Calculated properties

Within Vashishta (force field), 3C-silicon carbide (F-43m, #216) is found to have a volume of 10.3 A^3/atom. Measurements on it find a volume of 10.35 Å³/atom (diffraction). VTaO4 (P-4m2) was studied in PBEsol, where its volume equals 9.8 A^3/atom. Within PBE, ZrTiO4 (P-4m2) is found to have a volume of 10.9 A^3/atom. Within LAK, strontium hydride fluoride (F-43m, #216) is found to have a volume of 16.6 A^3/atom. Within PBE, Ni2GeSi (Pmn21, #31) (+3% biaxial strain in the (001) plane) is found to have a volume of 13.3 A^3/atom. HgCdSeTe (R3m, #160) was studied in PBEsol, where its volume equals 24.8 A^3/atom. Within PBE+U, Au2CoGaF7 (Imma, #74) is found to have a volume of 14.2 A^3/atom. Within PBE+D3(BJ), AlB6P7 (Fmm2, #42) is found to have a volume of 16.3 A^3/atom. Within PET-MAD-S 1.6 (machine-learned potential), HfWO5 (Pmn21, #31) (at 4 GPa) is found to have a volume of 13.9 A^3/atom. Within AM05, Ba3Ti2O7 (Fmm2) is found to have a volume of 14.3 A^3/atom. Ba3SrSn4O12 (Pmm2) (+1.2% uniaxial strain along [100]) was studied in PBEsol, where its volume equals 13.9 A^3/atom. In2PAs (P-4m2, #115) was studied in revTPSS, where its volume equals 27.2 A^3/atom. Within PBE+D3, Cu2O (R-3m) is found to have a volume of 20.0 A^3/atom. Experimentally, Cu2O (Pn-3m) has a volume of 12.96 Å³/atom (diffraction). Within GFN1-xTB (tight binding), SnGe (P63/mmc) (remark: doubtful: it relaxed to a cell whose proportions differ from the given one's by over 8%) is found to have a volume of 21.5 A^3/atom. GeSi5N8 (I-4) (at 4 GPa) was studied in PBEsol, where its volume equals 9.7 A^3/atom. Within PBEsol, GeSiCSn (P3m1) (at 8 GPa) is found to have a volume of 16.9 A^3/atom.